{"compound": "Ti₃Mo₂Cu₅", "space_group": "P3m1, trigonal", "system": "at 10 gigapascals", "method": "EAM (force field)", "volume [Å^3/atom]": 13.9}
{"compound": "sodium plumbite", "space_group": "C2/c, monoclinic", "method": "vdW-DF2", "volume [Å^3/atom]": 21.6}
{"compound": "NbMoC₂", "space_group": "Pmm2, orthorhombic", "method": "PBEsol", "volume [Å^3/atom]": 10.7}
{"compound": "B2 ZrRu", "system": "at 12 gigapascals", "measured": "ZrRu (Pm-3m) at ambient pressure: volume 17.21 Å³/atom (diffraction)", "method": "rSCAN", "volume [Å^3/atom]": 16.4}
{"compound": "zinc-blende aluminum antimonide", "measured": "volume 28.86 Å³/atom (diffraction)", "method": "PBE", "volume [Å^3/atom]": 30.3}
{"compound": "ordered SnS₀.₂₅Se₀.₂₅Te₀.₅", "space_group": "P2/m, monoclinic", "method": "PET-OMat-S (machine-learned potential)", "volume [Å^3/atom]": 29.5}
{"compound": "hexagonal MnCoGe", "space_group": "P6₃/mmc, hexagonal", "system": "(0001) biaxial strain, ε = +1.6%", "method": "PBE", "volume [Å^3/atom]": 12.6}
{"compound": "CoNiGeSi", "space_group": "Pmn21", "method": "MACE-MPA-0 (machine-learned potential)", "volume [Å^3/atom]": 12.6}
{"compound": "ordered HgS₀.₂₅Se₀.₅Te₀.₂₅", "space_group": "Cm, monoclinic", "method": "PBEsol", "volume [Å^3/atom]": 29.4}
{"compound": "Ti₂Nb₃N₅", "space_group": "C2/m, monoclinic", "system": "under uniaxial strain of -1% in the [100] direction", "method": "PET-MAD-S 1.6 (machine-learned potential)", "volume [Å^3/atom]": 10.2}
{"compound": "β-AuCd", "measured": "volume 18.30 Å³/atom (diffraction)", "method": "LDA", "volume [Å^3/atom]": 17.8}
{"compound": "Ga₂AlPAs₂", "space_group": "Cm, monoclinic", "method": "PBEsol", "volume [Å^3/atom]": 21.9}